LuY3S4Te2 (#5) | PET-OMat-S (machine-learned potential) | formation energy: -1.88 eV/atom
(100)-oriented PdPtFeV surface (#119), film thickness 7.5 Å | r²SCAN+rVV10 (remark: doubtful) | work function: 4.38 eV
In3GaSe2S2 (P3m1), neutral In vacancy (site 5 of 6), 48-atom cell, from the pure elements | MS0 (remark: doubtful: it includes the strain energy of another functional's geometry) | formation energy: 3.36 eV
In3N2P (#1), point defect Si_N (site 2 of 4), on 1 of 16 sublattice sites | optPBE-vdW (remark: doubtful) | substitution energy: 1.36 eV
(100)-oriented Cd4MgSe5 surface (#82), film thickness 14.4 Å | r2SCAN | ionization energy: 5.82 eV
(110)-oriented RuTa8 surface (#139), film thickness 20.7 Å | BEEF-vdW (remark: doubtful: it includes the strain energy of another functional's geometry) | surface energy: 2.72 J/m2
BaAg6P2 (P4/mmm) | r2SCAN | density of states within about 0.4 eV of the Fermi level: 0.229 states/eV per atom
Sr3Mg2Al4 (C2/m) | HISS | density of states within about 0.2 eV of the Fermi level: 0.427 states/eV per atom
Pd10VTa (#12) | r2SCAN | mean distance from V to its 12 nearest neighbours: 2.744 Å | mean distance from Ta to its 12 nearest neighbours: 2.746 Å
(010)-oriented Mg2BaS3 surface (#71), film thickness 7.7 Å | WC | electron affinity: 2.74 eV
PdPtHf4 (#123), point defect Ti_Hf (next to 9 Hf, 1 Pd and 4 Pt), 12.5% Ti doping | SCAN | density of states within about 0.4 eV of the Fermi level: 0.565 states/eV per atom
(100)-oriented SnIr2U2 surface (#127), film thickness 11.4 Å | r2SCAN (remark: doubtful) | surface energy: 1.60 J/m2
(0001)-oriented Nb3Ta4 surface (#166), film thickness 19.8 Å | PBEsol | surface energy: 2.91 J/m2
CuCNS (P63mc), Rh substituting for Cu, 25% Rh | PBEsol+U | calculated widest gap near the Fermi level: 0.879 eV | calculated gap between filled and empty levels: 0.000 eV; vs experiment: undoped CuCNS (P63mc): band gap = 3.6 eV
Al2Se3 (#156), 2D slab, layer count 2 | sX-LDA (remark: doubtful: the gap is so narrow that the bands may be crossed or inverted) | calculated smallest direct gap: 0.527 eV; vs experiment: bulk Al2Se3 (defect wurtzite, P63mc): band gap = 3.1 eV (300 K)
(001)-oriented AgTbTe2 surface (#113), film thickness 9.4 Å | PBEsol (remark: not the ground state) | work function: 4.92 eV